Computed values

Sn3Ge4Si3 [No. 8] by HSEsol -> theoretical bandgap energy 0.65 eV
Zr2W3Ti3Si8 [No. 25], +1.5% uniaxial strain along [001], other dimensions held by PBE -> N(E) within ~0.4 eV of EF 0.586 states/eV per atom
SiCl3 [C2/m] by r²SCAN+D3(BJ) (remark: without LO-TO splitting) -> highest optical phonon frequency at Γ 620 cm-1
Re2S2SeTe [No. 156] by r²SCAN+D3(BJ) -> average volume per atom 20.0 Å^3/atom
FeNi [No. 123], on the lattice of FePt by LDA -> magnetic moment 1.75 μB/atom; vs observed: unstrained Fe0.5Ni0.5 (alloy, Fm-3m): saturation moment per atom = 1.65 μB (magnetisation)
Ru11Pt [Pmm2], +0.75% uniaxial strain along [100] by GFN1-xTB (tight binding) -> average volume per atom 14.5 Å^3/atom
BeHg2S2Se [No. 156] by MACE-MPA-0 (machine-learned potential) -> frequency of the lowest Γ-point optical mode (negative values denote imaginary frequencies) 19.78 cm-1
YIn2Ga9N12 [P1], +1.5% biaxial strain in the (010) plane by MACE-MPA-0 (machine-learned potential) -> E_strained − E_unstrained 4.493 meV per atom, ⟨σ∥⟩ (tension positive) 3.677 GPa
β-Si3N4 [P63/m] by PET-OMAD-S (machine-learned potential) -> bulk elastic modulus 236 GPa; vs observed: bulk modulus = 225 GPa (β, ceramic, sintered with 2 wt% Al2O3 and 6 wt% Y2O3, over 99.5% dense)
rock salt ZnTe [No. 225] by r2SCAN -> N(E) within ~0.2 eV of EF 0.432 states/eV per atom, mean Fermi velocity ⟨vF⟩ 6.210 10⁵ m/s
t-Se, at 4 GPa by PBE+D3 -> average volume per atom 22.4 Å^3/atom; vs observed: Se (P3121) at ambient pressure: volume = 26.10 Å³/atom (diffraction)
WMo2SnSe8 [No. 187] by PBE+D3(BJ) -> N(E) within ~0.4 eV of EF 0.198 states/eV per atom
CoAuSn8 [C222] by LDA -> average volume per atom 22.5 Å^3/atom
ScTaSn2 [Pmn21] by PBEsol -> a 4.209 Å, unit cell dimension b 7.296 Å, unit cell dimension c 5.518 Å, crystal density 9.081 g/cm3, average nearest-neighbour interatomic distance 2.805 Å
BAs, 2D slab by HSE06@PBE -> theoretical min. direct gap 1.205 eV
In2HfZrSi2 [No. 164] by PBE -> N(E) within ~0.2 eV of EF 0.743 states/eV per atom